At the r2SCAN+rVV10 level, Cs4HfTe4 (cesium hafnium telluride) (I-42m, no. 121) shows a band center ε_5p − E_VBM of occupied Te states of -0.90 eV.
According to r2SCAN+U shifted to the HSE06 gap, NiAuF6 (nickel gold fluoride) (R-3, no. 148) has a n(E ⊥ c) at 589 nm of 2.19 and a n_c(589 nm) of 2.32.
According to r²SCAN, Li6NBrCl2 (C2/m) has an E_g (r2SCAN, no SOC) of 3.03 eV.
At the r²SCAN level, intermetallic RuZn2Al (Immm, no. 71) shows a theoretical E_g of 0.00 eV.
According to HSE06, Na2CuInF7 (sodium copper indium fluoride) (Pnma, no. 62) has a highest Cu on-site moment magnitude within atom-centered spheres of 0.83 μB.
At the r2SCAN+rVV10 level, C28H18Br4CuF2N2O2 (C2) shows a depth of the other spin channel's band edge below the valence band maximum of 0.02 eV and a width of the fully spin-polarized energy window above the CBM of 0.90 eV.
According to r2SCAN + spin-orbit coupling, Hg7P6Br4 (P21/c, no. 14) has a spin splitting ΔE_VB of 0.00 meV, a valence-band spin-splitting coefficient α of 0.00 eV Å, a CB spin splitting of 0.00 meV and a spin-splitting strength α in the conduction band of 0.00 eV Å.
According to r2SCAN+rVV10, Y8Ge3PTe4 (R-3m) has a density of states at the Fermi energy including spin-orbit interaction of 0.17 per eV per atom.
At the r²SCAN level, Ti2TaPtN (P4/mmm) shows an average Bader charge of Ti of 1.48 e, an average Bader charge of Ta of 1.40 e, an average Bader charge of Pt of -2.38 e and an average Bader charge of N of -1.98 e.
At the r2SCAN+rVV10 level, Pb2AsAt (R-3m, no. 166) shows a CIE 1976 lightness of 80, an a* value of 1, a CIELAB b* (+ yellow, − blue) of -6 and a chroma C* of 6.
At the r²SCAN level, intermetallic ScMgNi4 (F-43m, no. 216) shows a dip position in the reflection spectrum of 440 nm and a reflectivity at the dip of 45 %.
According to r²SCAN, Ti5FeSb2 (titanium iron antimonide) (I4/mcm, no. 140) has an average Bader charge of Ti of 1.02 e, an average Bader charge of Fe of -1.63 e and an average Bader charge of Sb of -1.73 e.
At the HSE06 level, Rb2LiCl3 (rubidium lithium chloride) (Cmcm, no. 63) shows a theoretical minimum direct band gap of 6.58 eV and a theoretical band gap in the presence of spin-orbit coupling of 6.56 eV.
At the r²SCAN level, intermetallic Y2Zn3 (Cmcm, no. 63) shows an Y 4d orbital occupancy per atom of 2.5, a mean energy of the filled yttrium 4d states measured from the Fermi level of -1.62 eV, a Zn 3d orbital occupancy per atom of 9.9 and a mean energy of the filled zinc 3d states measured from the Fermi level of -7.21 eV.
At the r²SCAN level, intermetallic Pt3Ga (P4/mbm, no. 127) shows an average volume per atom of 15.0 Å^3/atom. As measured, it has a volume of 14.76 Å³/atom (diffraction).
According to r²SCAN, intermetallic TiPd2Bi (P4/mmm, no. 123) has an incompressibility of 119 GPa.
According to r2SCAN+U, CaCoF5 (calcium cobalt fluoride) (C2/c, no. 15) has a net spin moment of 0.00 Bohr magnetons per atom.
At the r2SCAN+rVV10 level, POBr3 (Pnma, no. 62) shows a hole effective mass along [010] of 1.1 m_0, a hole effective mass along [001] of 4.3 m_0 and a hole eff. mass (a direction) of 9.9 m_0.
At the r2SCAN + spin-orbit coupling level, 2H-YCuO2 (P63/mmc, no. 194) shows a spin splitting ΔE_VB of 0.00 meV, a valence-band spin-splitting coefficient α of 0.00 eV Å, a CB spin splitting of 0.00 meV and a spin-splitting strength α in the conduction band of 0.00 eV Å.
According to r²SCAN, Cu2MgO4 (copper magnesium oxide) (Fd-3m, no. 227) has an avg. spin mag. moment per Cu (own + induced) of 2 μB.
At the r²SCAN level, intermetallic Pd6Ag5Sn (P2/m, no. 10) shows a ⟨V_Bader⟩(Pd) of 16.7 Å³, a ⟨V_Bader⟩(Ag) of 15.8 Å³ and a ⟨V_Bader⟩(Sn) of 15.6 Å³.
According to r²SCAN, LiLuPdSi (lithium lutetium palladium silicide) (F-43m, no. 216) has an energy above hull (E_hull) of 54 meV atom⁻¹, a cohesive energy (E_coh) of 4.39 eV/atom and a density ρ of 8.28 g/cc.
At the r²SCAN level, Al11S16 (aluminum sulfide) (P-4m2, no. 115) shows an Al 3p PDOS at E_F (states/eV/Al atom) of 0.083 and a S 3p PDOS at E_F (states/eV/S atom) of 0.028.
According to r²SCAN, intermetallic Li4Ga (R-3m, no. 166) has an average Bader charge of Li of 0.83 e and an average Bader charge of Ga of -3.34 e.